Calculated properties

Hf2Ag (Cmcm) | MS2 (remark: doubtful: it includes the strain energy of another functional's geometry) | energy difference ΔE with respect to the I4/mmm ordered configuration 198.3 meV per atom
Ta2As3P (Cm), ε_[001] = +1%, uniaxial | PET-OMat-S (machine-learned potential) | energy relative to the unstrained structure 1.208 meV per atom | uniaxial tensile stress (negative in compression) 2.144 GPa
ZnMgSi2O6 (C2/c) | HSE06+D3(BJ) | calculated minimum direct band gap 6.182 eV
ZnSiN2 (P3m1), +3.6% biaxial strain in (0001), no Poisson relaxation | PET-OMAD-S (machine-learned potential) (remark: without LO-TO splitting) | highest optical phonon frequency at Γ 966 cm-1
rock-salt SnSe (Fm-3m), +1.5% uniaxial strain along [001], other dimensions held | LDA | energy relative to the unstrained structure 2.816 meV per atom | uniaxial tensile stress (negative in compression) 2.194 GPa
SnLiSr (P6_3/mmc) | LDA | D(E) averaged from about 0.4 eV below to about 0.4 eV above E_F 0.226 states/eV per atom
NbV2TiO8 (Cmm2), ε_[001] = -1%, uniaxial | PET-OMat-S (machine-learned potential) | energy relative to the unstrained structure 0.817 meV per atom | uniaxial tensile stress (negative in compression) -2.478 GPa
Nb3TaN4 (Imm2) | PBEsol | ΔE_f -1.4 eV atom⁻¹
Al2ScN3 (Cm), +2.4% [100] uniaxial strain, lateral dimensions fixed | PBE | mean nearest-neighbour distance 1.946 Å | minimum first-shell distance around Sc 2.037 Å | first-shell Sc bond distance (max.) 2.159 Å
GeSiO4 (F-43m) | r2SCAN | cell volume per atom 19 A^3/atom
rhombohedral AlLaO3 (R-3c) | mBJ | calculated band gap 4.5 eV [experiment: band gap 5.6 eV (single crystal, optical measurement)]
ScI3O9 (P6_3) | SevenNet-0 (machine-learned potential) | K_0 18 GPa